Computed values

In experiments on ZnGeN2 (Pna21) at ambient pressure, the volume is 11.40 Å³/atom (diffraction). PET-OMat-S (machine-learned potential) predicts that ZnGeN2 (No. 160) (10 GPa) has a volume of 11.2 Å³/atom.

mBJ predicts that ZrSi4C5 (No. 160) has a calculated band gap of 1.17 eV.